rock-salt scandium mononitride (Fm-3m), 4 GPa
functional: DFT (r2SCAN)
lattice constant a: 4.471 Å
density: 4.382 g/cm^3
mean NN distance: 2.236 Å
minimum distance from N to its nearest neighbors: 2.236 Å
longest center-to-vertex distance in the N coordination polyhedron: 2.236 Å
relative volume change: -1.791 %
experiment: ScN (B1, Fm-3m) at ambient pressure: density = 4.21 g/cm³; ScN (Fm-3m) at ambient pressure: a = 4.5 Å (diffraction)

L12 YIn3
functional: DFT-PBEsol
lattice constant a: 4.565 Å
density: 7.562 g/cm^3
mean NN distance: 3.228 Å
minimum distance from In to its nearest neighbors: 3.228 Å
longest center-to-vertex distance in the In coordination polyhedron: 3.228 Å
experiment: a = 4.593 Å